Computed values

[r2SCAN+rVV10] Cs2CuCo(CN)6 (space group Fm-3m): volume per atom = 17.5 A^3/atom
[r²SCAN] LaMnSiH (space group P4/nmm): crystal density = 5.36 g/cm³, formation energy ΔE_cp relative to the most competing phases = -36 meV per atom, cohesive energy (E_coh) = 4.25 eV per atom, density of states at the Fermi level = 0.02 per eV per atom
[r2SCAN+U] Ni3TeO6 (space group P-1): calculated bandgap energy = 2.32 eV; vs experimental value: Ni3TeO6 (R3): optical gap 2.6 eV (roughly, the onset of strong interband transitions, at 4.2 and 300 K, from optical transmittance, on a single crystal)
[r²SCAN] Pt2InSe3 (space group P-3m1): crystal density = 9.46 g/cm³, formation energy ΔE_cp relative to the most competing phases = 13 meV per atom, cohesive energy (E_coh) = 4.07 eV per atom, density of states at the Fermi level = 0.23 per eV per atom
[r²SCAN] CaMn2P2 (space group P-3m1): formation energy per atom = -0.99 eV per atom
[GGA-PBE] TaIr (space group P4/mmm): shear modulus = 111.7 GPa, elastic modulus (E) = 295 GPa
[r²SCAN] Li2PtH6 (space group Fm-3m): formation energy per atom = -0.42 eV per atom
[r2SCAN+rVV10] PbPd2O6 (space group P-31m): volume per atom = 11.7 A^3/atom
[GGA-PBE] Li2CaSiO4 (space group I-42m): net magnetization = 0.00 μB per atom
[r2SCANh] Ba2GaNbO6 (space group Fm-3m): calculated smallest direct band-gap energy E_g,dir = 4.67 eV, crystal density = 6.81 g/cm³, formation energy ΔE_cp relative to the most competing phases = -5 meV per atom
[r2SCAN+U] stillwellite (CeSiBO5) (space group P31) (remark: the magnetic order is undecided): largest site-resolved magnetic moment = 0.95 Bohr magnetons, μ_0M = 0.13 T, energy of the lowest non-ferromagnetic order relative to the ferromagnetic state = 0.0 meV per magnetic atom
[r²SCAN] CsSH (space group Pmc21): volume per atom = 26.3 A^3/atom
[r²SCAN] Ac2O2S (space group I4/mmm): crystal density = 7.89 g/cm³, formation energy ΔE_cp relative to the most competing phases = 65 meV per atom, cohesive energy (E_coh) = 6.48 eV per atom
[rev-vdW-DF2] NbSeI (space group F-43m) (remark: the magnetic order is undecided): net magnetization = 0.17 μB per atom
[r²SCAN] UPdGa5 (space group P4/mmm): crystal density = 8.95 g/cm³, formation energy ΔE_cp relative to the most competing phases = -20 meV per atom, cohesive energy (E_coh) = 3.85 eV per atom, density of states at the Fermi level = 0.43 per eV per atom
[r2SCAN+rVV10] hexagonal Ge2Sb2Te5: crystal density = 6.15 g/cm³, cohesive energy (E_coh) = 3.00 eV per atom; vs experimental value: density 6.441 g/cm³ (trigonal, X-ray density)